{"compound": "PtPdGe2", "space_group": "Pmc21", "system": "+2% uniaxial strain along [001]", "method": "DFT (PBE)", "near-Fermi-level density of states (DOS, window half-width ≈ 0.2 eV) [states/eV per atom]": 0.269}
{"compound": "ordered PdNiGe0.5Si1.5", "space_group": "Pm, No. 6", "method": "DFT (PBE)", "near-Fermi-level density of states (DOS, window half-width ≈ 0.2 eV) [states/eV per atom]": 0.302}
{"compound": "ordered Cd0.5Zn0.5S0.5Se0.5", "space_group": "Cm, No. 8", "system": "+3% biaxial strain in the (010) plane", "method": "PBE+D3(BJ)", "calculated minimum vertical band gap [eV]": 0.656, "lab value": "Cd0.5Zn0.5S0.5Se0.5 (wurtzite, P63mc): band gap = 2.45 eV (film, 300 K, optical transmission)"}
{"compound": "LaMnZn2", "space_group": "P4/mmm, No. 123", "method": "PET-OMat-S (machine-learned potential)", "remark": "without LO-TO splitting", "highest optical phonon frequency at Γ [cm⁻¹]": 173}
{"compound": "ordered Mg0.125Zn0.875O", "space_group": "Pm, No. 6", "system": "+1.6% biaxial strain in the (010) plane, other dimensions held", "method": "rigid-ion Morse (force field)", "total energy per atom referenced to zero strain [meV per atom]": 5.526, "average in-plane stress (σxx + σyy)/2 (tensile > 0) [GPa]": 4.589}
{"compound": "CsTlBr3", "space_group": "Pm-3m, No. 221", "system": "-3% uniaxial strain along [110]", "method": "PET-OMAD-S (machine-learned potential)", "atomic volume [Å^3/atom]": 37}
{"compound": "TiOF", "space_group": "R-3m, No. 166", "method": "DFT (PBE)", "near-Fermi-level density of states (DOS, window half-width ≈ 0.2 eV) [states/eV per atom]": 0.713, "spin polarisation near the Fermi level [%]": 98.44, "maximum atom-resolved spin moment [μ_B]": 0.812}
{"compound": "Ir2Pd3", "space_group": "Immm, No. 71", "system": "+3.6% shear strain between [001] and [100]", "method": "DFT (PBEsol)", "average nearest-neighbor distance ⟨dNN⟩ [Å]": 2.671, "shortest Ir–X distance (X in the first shell) [Å]": 2.635, "distance from Ir to its farthest first-shell neighbor [Å]": 2.771}